formula & symmetry & case & method & remark & result & expt. \\
\hline
ordered Mg$_{0.5}$Hg$_{0.5}$Se$_{0.25}$Te$_{0.75}$ & P-4m2 & - & HSE06 & without LO-TO splitting & maximum zone-center phonon frequency (no LO-TO splitting) 285 cm^-1 & - \\
NbSrNO$_{2}$ & I4cm & under uniaxial strain of +0.5% in the [110] direction & LDA & - & theoretical bandgap energy 1.23 eV & unstrained NbSrNO2 (alloy, I4/mcm): band gap 1.9 eV (optical absorption edge) \\
Mg$_{3}$BN$_{3}$ & P4/mmm & +3% biaxial strain in (001), no Poisson relaxation & r²SCAN & - & min. optical phonon freq. at Γ (imag. as negative) 154.2 cm^-1 & - \\
Fe$_{2}$MgO$_{3}$ & C2/m & under 1.5 GPa & N12 & not the ground state & net magnetization 0.00 μB per atom & - \\
InZnScO$_{4}$ & Imma & - & r²SCAN & - & average electron effective mass 0.30 m_e & - \\
Cr$_{5}$TiSe$_{6}$ & P-31m & - & LDA & doubtful: it includes the strain energy of another functional's geometry & enthalpy of mixing ΔH$_{mix}$ from the P63/mmc end members TiSe and CrSe 20.32 meV per atom & - \\
AuZr$_{4}$Ge & I422 & - & r2SCAN+SOC & - & volume per atom 20.6 Å³/atom & - \\
CsPSSe$_{2}$ & Immm & under uniaxial strain of +0.8% in the [100] direction & HSE06 & - & theoretical minimum vertical band gap 2.438 eV; strain-induced change in total energy 0.131 meV per atom; uniaxial stress (+ tensile, − compressive) 0.139 GPa & - \\
AuRb & Fm-3m & in the unit cell of CsAu & HSE06 & - & theoretical minimum vertical band gap 2.875 eV & - \\
Zn$_{6}$TeS$_{4}$Se & Cm & - & HSE06 & - & theoretical minimum vertical band gap 2.868 eV & - \\
SnTlCl$_{3}$ & R-3 & - & rVV10 & doubtful & directional harmonic mean hole mass ⟨1/m$_{h}$*⟩⁻¹ 2.020 m_e & - \\
ordered Ge$_{0.5}$Si$_{0.5}$O$_{2}$ & I4$_{1}$md & under uniaxial strain of +1% in the [110] direction & r²SCAN & without LO-TO splitting & maximum zone-center phonon frequency (no LO-TO splitting) 908 cm^-1 & - \\
LaBrClI & Pm & - & HSE06 & - & min. optical phonon freq. at Γ (imag. as negative) 58.31 cm^-1 & - \\
TiCsO$_{6}$Cl & P312 & - & r2SCAN+D3(BJ)-ATM & - & min. optical phonon freq. at Γ (imag. as negative) 58.15 cm^-1; ε$_{∞}$ (isotropic average) 3.620; long-wavelength refractive index n$_{∞}$ averaged over polarisation directions 1.903 & - \\
AlMnW & I4mm & - & TM & - & electronic DOS in a window of about ±0.2 eV centered on the Fermi energy 0.448 states/eV per atom; Fermi-surface average of v$_{F}$ 3.341 10⁵ m/s & - \\
PoAl$_{2}$S$_{4}$ & I4/m & - & r2SCAN+D3(BJ) & doubtful & average electron effective mass 0.98 m_e & - \\
TiTaWAl & F-43m & - & GGA-PBEsol & - & shear modulus (VRH average) 61.52 GPa; Young's modulus (Voigt–Reuss–Hill average) 166.7 GPa; elastic constant C$_{11}$ 234.1 GPa; elastic constant C$_{12}$ 169.2 GPa; elastic constant C$_{44}$ 94.24 GPa; ν$_{VRH}$ 0.354 & - \\
AgBC$_{4}$PN$_{3}$ & R3m & - & GGA-PBEsol & - & ε(0) 3.3 & - \\
Hg2PbSSe2 & P3m1 & - & r²SCAN & doubtful: the gap is so narrow that the bands may be inverted & average electron effective mass 0.09 m_e & - \\
Pd5SnSe2 & I4/mmm & +3% biaxial strain in the (001) plane & LDA (VWN) & - & theoretical bandgap energy 0.00 eV & - \\
TaRuNi4 & F-43m & - & GGA-PBEsol & - & enthalpy of formation -0.21 eV/atom & - \\
Mg3CdS4 & P-4m2 & - & PBEsol+SOC & without LO-TO splitting & maximum zone-center phonon frequency (no LO-TO splitting) 389 cm^-1 & - \\
Al$_{5}$InP$_{6}$ & C222 & - & GGA-PBEsol & - & theoretical bandgap energy 1.49 eV & - \\
HgCl$_{3}$ & C2 & - & GGA-PBEsol & without LO-TO splitting & maximum zone-center phonon frequency (no LO-TO splitting) 270 cm^-1 & - \\